Pb4SnSeTe4(100) slab (space group Imm2, no. 44), thickness t = 4.6 Å
functional: CHGNet 0.3.0 (machine-learned potential)
surface energy: 0.13 J/m2

Nb6CdIn (space group Pm-3, no. 200)
functional: MACE-MPA-0 (machine-learned potential)
shear modulus (Hill average): 54.30 GPa
Young's modulus (Hill average): 141.0 GPa
highest zone-centre vibration of the computed cell: 135.5 cm⁻¹
Poisson's ratio (Hill average): 0.299
longitudinal speed of sound in a polycrystal: 4.668 km/s
transverse speed of sound in a polycrystal: 2.500 km/s

Nb2O5 (space group Pmmn)
functional: SevenNet-0 (machine-learned potential)
energy of formation: -2.57 eV/atom
observed: Nb2O5 (phase not stated): formation enthalpy -1898.7 kJ/mol, or -2.8112 eV/atom

half-Heusler MnNiAs
functional: SevenNet-0 (machine-learned potential)
bulk modulus: 89 GPa

Zn6S2Se3Te (space group Pm, no. 6), Cl atom occupying a Se lattice site (Cl_Se) (site 3 of 3), on 1 of 6 sublattice sites
functional: MACE-MPA-0+D3(BJ) (machine-learned potential)
substitution energy: 0.09 eV

ZrPtSe4 (space group P-3m1, no. 164), In atom occupying a Pt lattice site (In_Pt), on 1 of 4 sublattice sites
functional: LDA
density of states within about 0.4 eV of the Fermi level: 0.320 states/eV per atom

rutile HfO2 (space group P4_2/mnm, no. 136), neutral Hf vacancy (V_Hf), Hf-rich limit, 24-atom supercell
functional: MACE-MPA-0+D3(BJ) (machine-learned potential)
remark: doubtful
defect formation energy: 17.14 eV

Ni3Ga4 (space group C2/m, no. 12)
functional: r2SCAN+rVV10
energy of formation: -0.26 eV/atom

Ta4MoS10 (space group Cm, no. 8)
functional: r2SCAN
calculated band gap: 0.00 eV

ordered Sn0.25Si0.75 (space group R-3m, no. 166), neutral native Sn interstitial (Sn_i), Sn-rich limit, 32-atom supercell
functional: r2SCAN
defect formation energy: 3.67 eV

Pt3Ag2 (space group C2/m, no. 12)
functional: r2SCAN
lattice constant a: 8.747 Å
lattice constant b: 4.001 Å
lattice constant c: 6.227 Å
β of the conventional cell: 132.7 °

rutile TiO2 (space group P42/mnm), N substituting for O, under -1.2% of biaxial strain in the (001) plane, 1 in 16
functional: revPBE
net spin moment of the cell: 1 μB
largest spin moment on one atom: 0.705 μB

ordered Sc0.25Ga0.75N (space group Pm-3m, no. 221)
functional: PBEsol
remark: doubtful: it includes the strain energy of another functional's geometry
energy of mixing from ScN and GaN in the Fm-3m structure: 81.28 meV/atom

Sc3In2AlN6 (space group C2/m)
functional: PET-OMAD-S (machine-learned potential)
energy of formation: -1.14 eV/atom

In2SeS (space group R3m), sheet, 1 layer
functional: HSE06@PBE
calculated smallest direct gap: 2.533 eV

In8P6AsSb (space group Cm, no. 8)
functional: MS2
remark: doubtful: it includes the strain energy of another functional's geometry
energy of formation: -0.20 eV/atom

rock-salt BaTe
functional: optB88-vdW
mean electron mass: 0.32 m_e

Ir3Pt (space group Cmmm, no. 65), Zn atom occupying a Pt lattice site (Zn_Pt), on 1 of 8 sublattice sites
functional: PBE
density of states within about 0.4 eV of the Fermi level: 1.170 states/eV per atom

Pb2ZrTiO6 (space group R3m, no. 160)
functional: r2SCAN+rVV10
energy of formation: -2.68 eV/atom

B1 NaH
functional: PBEsol
mean electron mass: 0.46 m_e

Si2P2O(010) slab (space group Cmc2_1, no. 36), thickness t = 9.5 Å
functional: PBE0@PBE
electron affinity: 3.50 eV

GeSi3 (space group Pm), neutral Si vacancy (site 9 of 9), 24-atom cell, Ge-rich
functional: MACE-MPA-0 (machine-learned potential)
defect formation energy: 2.50 eV

Nb3MoN4 (space group Pmm2, no. 25), neutral Mo vacancy (V_Mo), calculated in a cell of 32 atoms
functional: PBEsol
density of states within about 0.4 eV of the Fermi level: 0.222 states/eV per atom

orthorhombic NiGe
functional: PBE
volume: 13.7 Å³/atom
observed: volume 13.40 Å³/atom (diffraction)